First-principles data

crystal & symmetry & case & experimental value & theory & remark & V/N [Å³/atom] \\
\hline
Ga2 La1 Lu1 Zr1 & I$\bar{4}$m2 & at 8 GPa & - & HSE06 & - & 22.8 \\
wurtzite aluminum antimonide & - & +0.75% biaxial strain in the (0001) plane & unstrained AlSb (F-43m): volume 28.86 Å³/atom (diffraction) & PET-OMAD-S (machine-learned potential) & - & 29.4 \\
Ga2 O6 Si1 Zn1 & P$\bar{3}$m1 & - & - & r2SCAN+D3(BJ)-ATM & - & 10.6 \\
Fe1 Pt2 Sb1 & I4/mmm & - & - & HSE06 & doubtful: it relaxed to a cell whose proportions differ from the given one's by over 8% & 16.5 \\
stannite Ag$_{2}$ZnSnTe$_{4}$ & - & - & - & SCAN0 & - & 31.5 \\
As2 Cu2 Zr1 & P$\bar{3}$m1 & - & - & PBEsol & - & 16.7 \\
Cu1 I2 Rb3 & Immm & +1% biaxial strain in the (001) plane & - & MACE-MPA-0 (machine-learned potential) & - & 49.3 \\
TiHf3 & P4/mmm & - & - & MACE-MPA-0 (machine-learned potential) & - & 21.4 \\
Cd3 Se4 Sn1 & I$\bar{4}$2m & +2% uniaxial strain along [100] & - & r2SCAN+D3(BJ) & - & 30.7 \\
La2LuNi2 & Cmmm & - & - & MACE-MPA-0 (machine-learned potential) & - & 24.4 \\
Bi1 Ga1 O3 & Cm & at 9 GPa & - & SevenNet-0+D3(BJ) (machine-learned potential) & - & 12.0 \\
Be1 Cd1 Ge1 O4 & I$\bar{4}$ & - & - & SCAN0 & - & 11.8 \\